Mg2GeSiO6 (R3) / HSE06 / theoretical band gap 6.8 eV
tetragonal Na₃SbS₄ / HSE06 / theoretical band gap 3.1 eV
CrV₃AsSe₃ (Pm, monoclinic) / HSE06 / theoretical band gap 0.9 eV
Ca₃As₄ (Fdd2, orthorhombic) / DD-r2SCANH with spin-orbit coupling / theoretical band gap 1.1 eV
RbSn₂Cl₅ (I4/mcm, tetragonal) / r2SCAN+rVV10 / theoretical band gap 3.2 eV
Li₄NCl (R3̄m, rhombohedral) / HSE06 / theoretical band gap 2.8 eV
CsRbTl₂I₆ (Fm3̄m, cubic) / HSE06 / theoretical band gap 0.0 eV
NaTl₂AlF₆ (Fm3̄m, cubic) / HSE06 / theoretical band gap 5.7 eV
ScSbO₃ (P6₃mc, hexagonal) / HSE06 / theoretical band gap 3.8 eV
Cs2LiCoCl6 (P-3m1) / HSE06 / theoretical band gap 3.5 eV
Mn₃OsO₆ (R3, rhombohedral) / r2SCAN+rVV10 / theoretical band gap 0.0 eV
Li₄GeO₄ (P4̄3m, cubic) / r2SCAN / theoretical band gap 5.0 eV
K2ZnF4 (I4/mmm) / PBE0 / theoretical band gap 7.5 eV
LiBO₂ (Cmc2₁, orthorhombic) / DD-r2SCANH / theoretical band gap 9.5 eV [expt.: LiBO2 (P21/c): optical gap 7.56 eV (vacuum-UV transmission cutoff)]
Rb₂TlInS₄ (C222, orthorhombic) / HSE06 / theoretical band gap 2.0 eV
KInTe (P6₃/mmc, hexagonal) / HSE06 / theoretical band gap 1.0 eV
NaV₃O₈ (P2/c, monoclinic) / r2SCAN+U / theoretical band gap 2.3 eV
MgVO₃ (P1̄, triclinic) / HSE06 / theoretical band gap 3.0 eV
Y₂Th₂O₇ (R3̄m, rhombohedral) / DD-r2SCANH with spin-orbit coupling / theoretical band gap 6.6 eV
Tl₂Cu₂TiS₄ (P4₂/mcm, tetragonal) / HSE06 / theoretical band gap 1.8 eV
CuZn(OH)₄ (Pm, monoclinic) / r2SCAN+rVV10 / theoretical band gap 1.4 eV
Th₃P₄ (I4̄3d, cubic) / HSE06 / theoretical band gap 0.7 eV [expt.: band gap 0.44 eV (experimental value quoted from Schoenes et al.)]
RbTl2ScF6 (Fm-3m) / G0W0 with spin-orbit coupling / theoretical band gap 7.4 eV
Cs₂Au₂ICl₅ (Pmm2, orthorhombic) / HSE06 / theoretical band gap 0.6 eV
Pb4Hg3Br10 (I422) / HSE06 / theoretical band gap 2.1 eV
MgFe(SO₄)₂ (C2/m, monoclinic) / r2SCAN+U / theoretical band gap 3.6 eV
NaBiF₄ (P3, trigonal) / HSE06 / theoretical band gap 6.4 eV
CsInCl₃ (Fm3̄m, cubic) / HSE06 / theoretical band gap 2.2 eV [expt.: CsInCl3 (charge-ordered distorted double perovskite, I4/m): optical gap 3.0 eV (300 K, optical absorbance)]
LiMnS2 (C2/m) / r2SCAN / theoretical band gap 0.3 eV
Tl₃SbSe₃ (R3m, rhombohedral) / HSE06 / theoretical band gap 1.5 eV
Co₃B (Pnma, orthorhombic) / r2SCAN / theoretical band gap 0.0 eV [expt.: band gap 0 eV (a metal, no gap)]
ScWN₃ (Pnma, orthorhombic) / HSE06 / theoretical band gap 0.5 eV